{"compound": "Th3Cu4Ge4 (011)", "space_group": "Immm", "method": "r2SCAN meta-GGA", "remark": "on (011), nearest to Th", "energy of dissociatively adsorbed CH4 with adjacent fragments, using the r²SCAN functional [eV]": 0.02}
{"compound": "Pd3Ga4", "space_group": "R-3m", "method": "r2SCAN meta-GGA", "E_form [eV per atom]": -0.5}
{"compound": "AmFeC2", "space_group": "Amm2", "method": "r2SCAN meta-GGA", "ρ [g/cm3]": 10.23, "decomposition energy (negative if stable) [meV/atom]": 21, "crystal binding energy relative to isolated atoms [eV per atom]": 5.63, "total DOS at the Fermi energy [per eV per atom]": 0.40}
{"compound": "alpha-ZrNCl", "space_group": "Pmmn", "observed": "ZrNCl (R-3m): smallest direct gap = 3.4 eV (at an unstated temperature, by optical absorption)", "method": "HSE06 hybrid DFT", "calculated smallest direct band-gap energy Eg,dir [eV]": 2.89}
{"compound": "KTlZn2F6", "space_group": "Fm-3m", "method": "r2SCAN meta-GGA", "net magnetization [Bohr magnetons per atom]": 0.0}
{"compound": "B-doped diamond (C) with a dopant concentration of 10^20.4 cm⁻³, annealed at 575 °C after growth at 1700 °C and a hydrogen pressure of 10^−3 bar", "method": "r2SCAN", "remark": "hydrogen from H2 or its compound with the anion, whichever gives it the lower chemical potential", "log10 of the hole concentration in cm⁻³": 20.40, "log₁₀ solid solubility (cm⁻³)": 20.28, "supersaturation (μ − μ_sat) [eV]": 0.0975}
{"compound": "AcTe", "space_group": "Fm-3m", "method": "DFT (PBE)", "net magnetization [Bohr magnetons per atom]": 0.0}
{"compound": "GdBC", "space_group": "P-6m2", "method": "r2SCAN meta-GGA", "cell volume per atom [Å³/atom]": 11}
{"compound": "Cu3RhCl6", "space_group": "R3", "method": "DFT (PBEsol)", "E_form [eV per atom]": -0.5}
{"compound": "NaBa2VO5", "space_group": "P21/m", "system": "species: CO2 H2O", "method": "r2SCAN meta-GGA", "−ΔE_rxn for CO2 uptake [eV per molecule]": 2.99, "CO2 uptake by weight in the first reaction step [%]": 5.1, "−ΔE_rxn for H2O uptake [eV per molecule]": 1.81, "H2O uptake by weight in the first reaction step [%]": 1.9}
{"compound": "Li2BaSiTe4", "space_group": "I-42m", "method": "HSE06 hybrid DFT", "calculated smallest direct band-gap energy Eg,dir [eV]": 1.42}
{"compound": "Ba3PtO", "space_group": "P3m1", "method": "r2SCAN+rVV10", "E_form [eV per atom]": -1.4}
{"compound": "Mg2Rh2Al", "space_group": "Immm", "method": "r2SCAN meta-GGA", "cell volume per atom [Å³/atom]": 16}
{"compound": "V2Si2O9", "space_group": "P3m1", "method": "r2SCAN meta-GGA", "cell volume per atom [Å³/atom]": 18}
{"compound": "tetragonal BiOCl", "space_group": "P4/nmm", "observed": "density = 7.72 g/cm³ (tetragonal, 298 K)", "method": "r2SCAN meta-GGA", "ρ [g/cm3]": 7.53, "decomposition energy (negative if stable) [meV/atom]": -99, "crystal binding energy relative to isolated atoms [eV per atom]": 3.53}
{"compound": "Ba3Cd2Zn4O9", "space_group": "C2/m", "method": "r2SCAN meta-GGA", "cell volume per atom [Å³/atom]": 14}
{"compound": "CaZn2As2", "space_group": "P-3m1", "method": "r2SCAN+rVV10", "net magnetization [Bohr magnetons per atom]": 0.0}
{"compound": "L-SbOF", "observed": "volume = 16.62 Å³/atom (diffraction)", "method": "r2SCAN meta-GGA", "cell volume per atom [Å³/atom]": 17}
{"compound": "NaLaPd2 (111)", "space_group": "Fm-3m", "method": "r2SCAN meta-GGA", "γ_surf [J m-2]": 0.7}
{"compound": "LaI2", "space_group": "P-3m1", "method": "r2SCAN+rVV10", "remark": "the magnetic order is undecided", "largest atomic magnetic moment [μB]": 0.04, "spontaneous magnetization [T]": 0.01, "magnitude of the spin polarisation P at the Fermi energy [%]": 7, "ferromagnetic stabilization energy relative to the lowest competing magnetic order [meV per magnetic atom]": 0.0}
{"compound": "Li2Zn", "space_group": "I4/mmm", "method": "DFT (PBE)", "ρ [g/cm3]": 2.74, "decomposition energy (negative if stable) [meV/atom]": 27, "crystal binding energy relative to isolated atoms [eV per atom]": 1.56, "total DOS at the Fermi energy [per eV per atom]": 0.42}
{"compound": "NbOI2", "space_group": "C2", "method": "r2SCAN+rVV10", "net magnetization [Bohr magnetons per atom]": 0.0}
{"compound": "ZrNi (110)", "space_group": "Pm-3m", "system": "no spin", "method": "r2SCAN meta-GGA", "γ_surf [J m-2]": 1.5}
{"compound": "CuXeI", "space_group": "P4/nmm", "method": "r2SCAN+D4", "E_form [eV per atom]": -0.1}
{"compound": "Hf2CO2", "space_group": "P-3m1", "method": "r2SCAN meta-GGA", "modulus of rigidity [GPa]": 124, "Young's modulus (Y) [GPa]": 318}
{"compound": "Zr4Te3", "space_group": "C2/m", "method": "r2SCAN meta-GGA", "cell volume per atom [Å³/atom]": 27}
{"compound": "KPt2 (111)", "space_group": "Fd-3m", "method": "DFT (PBE)", "γ_surf [J m-2]": 0.7}
{"compound": "Ba3IrC", "space_group": "Pmmm", "method": "r2SCAN+rVV10", "largest atomic magnetic moment [μB]": 0.13, "spontaneous magnetization [T]": 0.07, "magnitude of the spin polarisation P at the Fermi energy [%]": 1, "ferromagnetic stabilization energy relative to the lowest competing magnetic order [meV per magnetic atom]": 147}
{"compound": "breithauptite (NiSb)", "observed": "density = 8.23 g/cm³ (hexagonal)", "method": "r2SCAN+rVV10", "ρ [g/cm3]": 8.85, "crystal binding energy relative to isolated atoms [eV per atom]": 4.13, "total DOS at the Fermi energy [per eV per atom]": 0.42}
{"compound": "Li2YSiN3", "space_group": "C2/m", "method": "r2SCAN meta-GGA", "net magnetization [Bohr magnetons per atom]": 0.0}
{"compound": "In2O3: In2O3 with 4 F added and 1 O removed, in charge state −1, structure 069cbc", "method": "PBEsol", "energy relative to the starting structure [eV]": 0.46}
{"compound": "Hf4CP", "space_group": "R3m", "method": "r2SCAN meta-GGA", "net magnetization [Bohr magnetons per atom]": 0.0}